Calculated properties

r2SCAN run on CuMg5Rh6 in Immm, orthorhombic finished: unit-cell edge length a = 4.337 Å, cell parameter along the b axis = 6.115 Å, c lattice constant = 13.00 Å, ρ = 7.730 g/cm3, mean nearest-neighbor separation = 2.619 Å, shortest interatomic distance d_min = 2.593 Å
LDA run on CaMgGe in P31m, neutral Ge vacancy (next to 3 Ca and 6 Mg), 27-atom cell, from the pure elements (remark: doubtful: it includes the strain energy of another functional's geometry) finished: E_form = 2.77 eV
PBEsol+DMFT run on orthorhombic O3SmV (001), 5.4 Å thick layer (remark: 4f levels left out) finished: computed band gap = 0.00 eV
PBEsol run on zinc diarsenide in P43212, tetragonal finished: average volume per atom = 23.0 Å³/atom; vs measured: ZnAs2 (P21/c): volume 23.29 Å³/atom (diffraction)
PBEsol run on Ge2La2NSc2 (100) in I4/mmm, tetragonal, 8.7 Å thick layer finished: density of states within about 0.2 eV of the Fermi energy = 0.734 states/eV per atom
PBEsol run on KNbO4Rb2 in I-42m, tetragonal, neutral potassium on the rubidium site, supercell size: 40 atoms, reference: pure elements finished: E_form = -0.11 eV
PBEsol run on KLaO6Ta2 in Fm-3m, cubic finished: formation energy = -2.86 eV/atom
mBEEF run on Ag2GeHgS3Te (010) in Cm, monoclinic, 4.0 Å thick layer finished: IP = 6.11 eV
PBEsol+D3(BJ) run on Au2GeBi2 in P-1 finished: computed band gap = 0.00 eV
HSE06 run on calcium hydride iodide, strontium atom occupying a calcium lattice site in a sheet, 25% Sr doping finished: computed maximum gap around the Fermi energy = 4.771 eV, computed occupied-unoccupied gap = 4.771 eV
r2SCAN run on CsCl-type AgSc (110), 7.2 Å thick layer finished: mean nearest-neighbor separation = 2.885 Å, film thickness (nucleus to nucleus) = 4.794 Å, shortest interatomic distance d_min = 2.826 Å
HSE06 run on AgSrTe3V (010) in P21/m, monoclinic, 4.2 Å thick layer finished: highest spin moment of any atom = 2.105 μB
r2SCAN run on Mg4SeTe3 in R3m, (11-20) surface, 4.5 Å film finished: E_surf = 0.34 J/m2
r2SCAN run on ZnSi2O5 in Cmcm, (001) surface, 9.7 Å film finished: electron affinity (EA) = 3.87 eV
HSE06 run on AuGaS2 (11-20) in R-3m, rhombohedral, 3.6 Å thick layer finished: E_surf = 0.02 J/m2
WC run on AlGa2Mn3 (100) in Cmmm, orthorhombic, 7.6 Å thick layer (remark: doubtful) finished: density of states within about 0.2 eV of the Fermi energy = 0.831 states/eV per atom, electron spin polarization in an energy window around E_F = -10.60 %
HSE06 run on Pt2AuZn6 in C2/m, (010) surface, 5.7 Å film (remark: doubtful: it includes the strain energy of another functional's geometry) finished: E_surf = 1.27 J/m2
r2SCAN run on CsRbSb2S4 in C2, (100) surface, 11.8 Å film finished: electron affinity (EA) = 2.66 eV
PBEsol run on Ca3Cu2Ge6Pd4Sr in Cm, monoclinic finished: average volume per atom = 19.3 Å³/atom
PBEsol run on AsBi2Sb3Y6 in C2, monoclinic finished: formation energy = -1.18 eV/atom
r²SCAN+D3(BJ) run on AgH4WNS4 in I-4, Ge substituting for N, 1 in 4 finished: mean dopant-site bond length (CN = 4) = 1.516 Å, relative change in volume per atom = 3.793 %
HSE06 run on Al2GeTe in I-42d, tetragonal (remark: doubtful) finished: conduction-band effective mass = 0.33 m0
PBEsol run on Ca5Zn3 in Fmmm, orthorhombic finished: density of states within about 0.4 eV of the Fermi energy = 0.904 states/eV per atom
HSE03 run on Mo4V (001) in C2/m, monoclinic, 5.3 Å thick layer (remark: doubtful: it includes the strain energy of another functional's geometry) finished: E_surf = 3.39 J/m2